compound	symmetry	system	method	remark	result	expt.
TaMo3Rh2Co2	Fmm2	-	DFT-PBEsol	-	average DOS within approximately ±0.2 eV of the Fermi level 0.749 states/eV per atom	-
C2N4O4S3	#15	-	DFT (LDA)	-	hole eff. mass (directional harmonic avg.) 2.230 m_0	-
Al2Sc3Y3N8	#160	-0.75% uniaxial strain along [1-100]	PET-OMAD-S (machine-learned potential)	-	strain energy 0.588 meV per atom; stress along the uniaxial loading direction (positive for tension) -2.209 GPa	-
C6H4F4Br2N2	#2	-	HSE06+D3	-	cell volume per atom 13.9 A^3/atom	-
ordered Cd0.375Zn0.625S0.5Se0.5	#156	at 4 GPa	DFT-HSE06	-	cell parameter a 3.954 Å; lattice parameter c 26.29 Å; volumetric mass density 5.171 g/cm3; average distance from each atom to its closest neighbor 2.400 Å; smallest first-neighbour distance of zinc 2.299 Å; longest center-to-vertex distance in the Zn coordination polyhedron 2.424 Å	-
ZrCl2	Fmm2	-	vdW-DF2	-	cell volume per atom 23.8 A^3/atom	ZrCl2 (R3m): volume 21.33 Å³/atom (diffraction)
SnNiMn	#216	-	DFT-r2SCAN	without LO-TO splitting	highest phonon wavenumber at q = 0 (without LO–TO splitting) 220 cm^-1	-
ScInAl2N4	P4/mmm	-	PET-MAD-S 1.6 (machine-learned potential)	-	shear modulus (VRH average) 162.5 GPa; Hill Young's modulus EH 390.7 GPa; stiffness matrix element C11 375.5 GPa; stiffness matrix element C12 144.8 GPa; stiffness matrix element C13 138.2 GPa; stiffness matrix element C33 374.1 GPa	-